Task: estimate the optB86b-vdW result for corundum-type titanium(III) oxide.
Answer: calculated bandgap 0.00 eV
Experimentally, it has a band gap of 0.1 eV.

Task: estimate the GW (G₀W₀@PBEsol) result for anatase TiO2 (I41/amd).
Answer: calculated lowest direct band-gap energy E_dir 4.053 eV
Measurements on TiO2 (I41/amd) find a smallest direct gap of 3.5 eV (anatase).

Q: What does GGA-PBEsol give for a 2D form of yttrium monochloride?
A: The DOS within ~0.2 eV of E_F is 1.565 states/eV per atom.

Task: estimate the GGA-PBE result for NbNiSi4 (F222).
Answer: volume per atom 13.9 Å3/atom

Q: What does GGA-PBEsol give for Al2AsSb (P-4m2) (fixed Al2PSb cell)?
A: The frequency of the lowest Γ-point optical mode (negative values denote imaginary frequencies) is 62.67 cm-1.

Q: What does r²SCAN give for Sc3InB2N6 (C2)?
A: The calculated lowest direct band-gap energy E_dir is 1.209 eV.

Task: estimate the PBE+D3(BJ) result for Sn4S4Se3Te (P3m1) (under uniaxial strain of +2% in the [11-20] direction).
Answer: unit cell dimension a 3.772 Å, unit-cell parameter c 23.82 Å, calculated density 5.403 g/cm^3, nearest-neighbor distance averaged over all atoms 2.662 Å, minimum first-shell coordination distance d_min of Se 2.695 Å and longest center-to-vertex distance in the Se coordination polyhedron 2.737 Å

Q: What does GGA-PBE give for TiNbCuRuAl4 (P-4m2) (-1.5% uniaxial strain along [100])?
A: The DOS within ~0.4 eV of E_F is 0.659 states/eV per atom, the E(ε) − E(0) is 1.119 meV/atom and the σ (uniaxial, tension positive) is -1.366 GPa.

Task: estimate the GGA-PBEsol result for Nowotny–Juza lithium zinc phosphide (under uniaxial strain of +1.5% in the [110] direction).
Answer: static dielectric constant 15.5
As measured, unstrained LiZnP (zincblende, F-43m) has a static permittivity of 9.6.

Task: estimate the MACE-MPA-0 (machine-learned potential) result for LuNbC2 (R-3m).
Answer: volume per atom 12.8 Å3/atom

Q: What does GGA-PBEsol give for Ba2ZrTiO6 (P4/mmm)?
A: The volume per atom is 13.6 Å3/atom.

Q: What does PET-MAD-S 1.6 (machine-learned potential) give for HfWCSi (R3m) (+1.6% biaxial strain parallel to (0001))?
A: The E(ε) − E(0) is 6.719 meV/atom and the average in-plane normal stress (+ tensile, − compressive) is 4.731 GPa.

Q: What does PBE+D3 give for cupric oxide (P42/mmc) ((001) biaxial strain, ε_∥ = +1.6%, ε_⊥ = 0)?
A: The DOS within ~0.2 eV of E_F is 0.551 states/eV per atom and the mean magnitude of the group velocity on the Fermi surface is 3.001 10⁵ m/s.

Q: What does HSE06@PBE give for a sheet of SnPbSSe (-0.75% biaxial strain in its plane) (remark: doubtful)?
A: The ionization potential is 4.77 eV.

Task: estimate the GGA-PBEsol result for MnCoNi6 (P4/mmm) (-1.6% biaxial strain in the (001) plane).
Answer: volume per atom 10.5 Å3/atom

Task: estimate the GW (G₀W₀@PBE) result for Mg2ZnO3 (P-3m1) (-1% biaxial strain parallel to (0001)).
Answer: calculated lowest direct band-gap energy E_dir 5.740 eV

Q: What does GGA-PBE give for Al2TaNbO8 (Cm)?
A: The electron effective mass m* is 1.53 mₑ.

Task: estimate the PBE+D3(BJ) result for zinc-blende ZnS.
Answer: calculated lowest direct band-gap energy E_dir 2.185 eV
In the lab, it shows a band gap of 3.6 eV (sphalerite).

Q: What does r2SCAN+rVV10 give for In3GaSe3S (P3m1) (at 4 GPa) (remark: without LO-TO splitting)?
A: The highest phonon wavenumber at q = 0 (without LO–TO splitting) is 301 cm-1.

Task: estimate the HSE06@PBE result for Li2NbBiO6 (R-3) (-3% biaxial strain parallel to (11-20)).
Answer: calculated lowest direct band-gap energy E_dir 3.477 eV

Task: estimate the DFT-LDA result for Ge4SSe2Te (Pm) (under uniaxial strain of -2% in the [010] direction).
Answer: hole effective mass (harmonic mean over directions) 0.693 mₑ

Task: estimate the GGA-PBEsol result for Ti3CoSi8 (Pm-3m).
Answer: DOS within ~0.4 eV of E_F 0.641 states/eV per atom, Hill shear modulus 30.41 GPa, Young's modulus (Voigt–Reuss–Hill average) 83.37 GPa, elastic constant C11 130.0 GPa, elastic constant C12 96.08 GPa and elastic constant C44 44.95 GPa

Task: estimate the GGA-PBE result for a 2D form of ZrSSe (fixed PtSSe cell) (remark: doubtful).
Answer: electron affinity χ 5.32 eV

Task: estimate the GGA-PBE result for sodium selenate (Fddd) (under uniaxial strain of +2.4% in the [001] direction).
Answer: volume per atom 14.8 Å3/atom
Measurements on unstrained Na2SeO4 (Fddd) find a volume of 13.94 Å³/atom (diffraction).